Computed values

[DFT (r2SCAN)] CoPtP (space group P4/nmm): net moment = 0.00 μB/atom
[the study of adsorption in HSE06 (starting from r²SCAN's structures)] Ni8Sn4AsTe7 (space group P63mc), (0001) facet: adsorption energy of COOH by HSE06 = -0.57 eV, adsorption energy of HCOO by HSE06 = -0.64 eV, adsorption energy of COOH less that of HCOO by HSE06 = 0.08 eV
[DFT (r2SCAN)] PtSi2 (space group P21/c): density = 8.69 g/cm³, cohesive energy = 5.43 eV/atom, states at Fermi level = 0.119 per eV per atom
[DFT (r2SCAN)] BaSi2O2N2 (space group Pbcn): volume = 13.3 Å³/atom; vs observed: volume = 13.27 Å³/atom (diffraction)
[DFT (PBEsol)] Y2Mg11Si (space group P4/nmm): shear modulus = 19 GPa, Young's modulus = 49 GPa
[hybrid DFT (HSE06)] LaBiO2Te (space group I4mm): calculated band gap = 1.45 eV
[DFT (r2SCAN)] Mn7Ge3O20 (space group Cm) (remark: the magnetic order is undecided): net moment = 0.10 μB/atom
[HSEsol] Ge5TeSe4 (space group C2/m): energy of formation = -0.14 eV/atom
[the study of doping limits (r²SCAN, against HSE06's band edges)] Ba3GeO (space group Pnma): p-type doping limit above the valence-band top = -0.38 eV
[DFT (PBEsol)] CsLaCu2OI4 (space group P2/m): volume = 31.7 Å³/atom
[hybrid DFT (HSE06)] Sn3SiO4(PO4)2 (space group P212121): calculated band gap = 5.22 eV
[r²SCAN+rVV10] Ac2TeSe (space group P4/mmm): surface energy of the lowest termination of the easiest face = 0.77 J/m²
[DFT (r2SCAN)] TaIr4Ge (space group C222): net moment = 0.00 μB/atom
[DFT (r2SCAN)] Ti2MoCo6Ni3 (space group R3m): energy of formation = -0.15 eV/atom
[r²SCAN+rVV10] Co2ZnGa4Ge (space group P2): net moment = 0.00 μB/atom
[HSEsol] TlMg3Cd4Zn8Se16 (space group P-42m): density = 5.19 g/cm³, energy above competing phases = 49 meV/atom
[DFT (r2SCAN)] NaLiRh5Au5In20 (space group Cm): volume = 21.4 Å³/atom
[DFT (r2SCAN)] Ti3Re23Si3 (space group R3m): energy of formation = -0.21 eV/atom
[DFT (r2SCAN)] Li2BeSiSe4 (space group I-4): density = 3.62 g/cm³, energy above competing phases = -6 meV/atom, cohesive energy = 3.72 eV/atom
[r²SCAN+rVV10] Cr4SeS3 (space group I4/mmm), face: (0 0 1): mean surface energy of the equilibrium shape = 0.69 J/m², flatness of the equilibrium shape = 1, elongation of the equilibrium shape = 1.02, formation energy of a 5 nm particle = -0.733 eV per atom, share of the equilibrium shape on {001} = 18 %
[hybrid DFT (HSE06)] Sr3SiN3 (space group R-3): calculated least direct gap = 0.68 eV
[r²SCAN+rVV10] Al2Te2S (space group C2221): volume = 28.6 Å³/atom
[DFT (r2SCAN)] MgNiPt4Zn4 (space group P-1), (001) facet, slab: large: adsorption energy of H by r2SCAN = -0.61 eV, adsorption energy of S by r2SCAN = -1.29 eV, adsorption energy of H less that of S by r2SCAN = 0.68 eV
[DFT (r2SCAN)] TcSi2 (space group I4/mmm): bulk modulus = 224 GPa